MoPt3 (P4/mmm) / LDA / mean atomic volume: 14.7 Å³/atom
CCl2F2 (Fdd2), under 3 GPa pressure / rVV10 / mean atomic volume: 16.1 Å³/atom
ordered GaTe0.5Se0.5 (R3m) / rev-vdW-DF2 / mean atomic volume: 27.8 Å³/atom
Ga4AlP4As (Imm2), +1.6% biaxial strain in the (010) plane / PBEsol / mean atomic volume: 21.2 Å³/atom
Hg8SeTe7 (P3m1) / Stillinger-Weber (force field) / mean atomic volume: 33.0 Å³/atom
B1 HfN / PBEsol / mean atomic volume: 11.3 Å³/atom; vs experimental value: volume = 11.53 Å³/atom (diffraction)
FeCuN (P4/nmm), under 12 GPa pressure / PBEsol / mean atomic volume: 8.9 Å³/atom
Mn6N (P-31m) / MACE-MPA-0 (machine-learned potential) / mean atomic volume: 10.5 Å³/atom
SrTe2 (I4/mcm) / PET-OMAD-S (machine-learned potential) / mean atomic volume: 33.3 Å³/atom
CdSnGeO4 (Pmc21) / r2SCAN+rVV10 / mean atomic volume: 12.9 Å³/atom
ZrPdAl (P63/mmc) / r2SCAN+rVV10 / mean atomic volume: 17.5 Å³/atom
LuCuO2 (P63/mmc), (10-10) in-plane biaxial strain of -0.5% / r2SCAN+D3(BJ)-ATM / mean atomic volume: 14.3 Å³/atom